{"formula": "LiInS2", "sg": "Pm", "xc": "r2SCAN, of the electrons alone, at long wavelengths", "refractive index": 2.166, "refractive index anisotropy (Δn)": 0.079, "measured": "LiInS2 (Pna21): refractive index 2.1538 (single crystal, at 1600 nm, greatest principal value, as-grown)"}
{"formula": "monoclinic BaIn2Sn4", "sg": "Cc", "xc": "DFT (PBE)", "heat of formation [eV atom⁻¹]": -0.23}
{"formula": "tetragonal Mg3B2N4", "sg": "P4_2/mcm", "xc": "r2SCAN meta-GGA", "density [g/cm3]": 1.88, "cohesive energy per atom [eV atom⁻¹]": 5.06}
{"formula": "hexagonal AuGaO2", "sg": "P6_3/mmc", "xc": "r2SCAN meta-GGA", "G [GPa]": 60, "Young's modulus E [GPa]": 162}
{"formula": "antiperovskite Ca3AuN", "xc": "r2SCAN meta-GGA", "mean atomic volume [A^3/atom]": 22.2, "measured": "volume 22.42 Å³/atom (diffraction)"}
{"formula": "cubic Mn2SiO4 (manganese(II) orthosilicate)", "sg": "Fd-3m", "xc": "DFT (PBE)", "net spin moment [μB/atom]": 0.00}
{"formula": "tetragonal Cs3AuF6", "sg": "I4/m", "xc": "HSE06 hybrid DFT", "calculated energy gap [eV]": 3.27}
{"formula": "stannite-type Cu2CdSiTe4", "xc": "r2SCAN+rVV10", "heat of formation [eV atom⁻¹]": -0.20}
{"formula": "triclinic CaO4H4(O2)", "sg": "P-1", "case": "spin-restricted", "xc": "r2SCAN meta-GGA", "heat of formation [eV atom⁻¹]": -0.93}
{"formula": "MoOF2", "sg": "Cc", "xc": "r2SCAN+U", "net spin moment [μB/atom]": 0.00}
{"formula": "tetragonal Na2CdSe2", "sg": "I-42d", "xc": "HSE06 hybrid DFT", "mean atomic volume [A^3/atom]": 26.3}
{"formula": "KVF6", "sg": "Fm-3m", "xc": "r2SCAN+U", "net spin moment [μB/atom]": 0.00}
{"formula": "GaMoO3", "sg": "R-3", "xc": "r2SCAN+U+rVV10", "calculated direct gap Eg^dir [eV]": 3.59}
{"formula": "CsAuO", "sg": "I4/mmm", "xc": "DFT (PBE)", "density [g/cm3]": 6.76, "decomposition energy (negative if stable) [meV per atom]": -74, "cohesive energy per atom [eV atom⁻¹]": 3.15, "measured": "CsAuO (tetragonal, KAgO type, I-4): density 7.26 g/cm³ (directly measured density)"}
{"formula": "rhombohedral Hf3Ti2Co5As5", "sg": "R3m", "xc": "r2SCAN meta-GGA", "mean atomic volume [A^3/atom]": 15.4}
{"formula": "cubic ScCo2P", "sg": "Fm-3m", "xc": "r2SCAN+rVV10", "largest local moment [Bohr magnetons]": 1.20, "μ0M [T]": 0.48, "absolute DOS spin polarization at EF [%]": 100, "energy of the lowest non-ferromagnetic order relative to the ferromagnetic state [meV per magnetic atom]": 169.5}